compound  symmetry  case  theory  volume [Å³/atom]  measured
Zn4CdAu2Pd  R-3m, no. 166  -  DFT (PBEsol)  15  -
scandium oxide  C2/m, no. 12  -  WC  12  Sc2O3 (Ia-3): volume 11.89 Å³/atom (296 K, diffraction)
wurtzite BeS  P63mc  -  DFT (PBE)  15  -
W7Co  Cmmm  -  MACE-MPA-0 (machine-learned potential)  16  -
2H-zinc selenide  -  -  PET-MAD-S 1.6 (machine-learned potential)  23  volume 22.39 Å³/atom (diffraction)
YSbO4  I4_1/amd, no. 141  -  r2SCAN meta-GGA  15  -
ordered Ta1.5Nb1.5CN2  Pm, no. 6  -1.5% biaxial strain parallel to (010)  PET-OMat-S (machine-learned potential)  12  -
NiCoGe2  Pmc2_1, no. 26  +1.5% biaxial strain parallel to (100)  PET-OMat-S (machine-learned potential)  14  -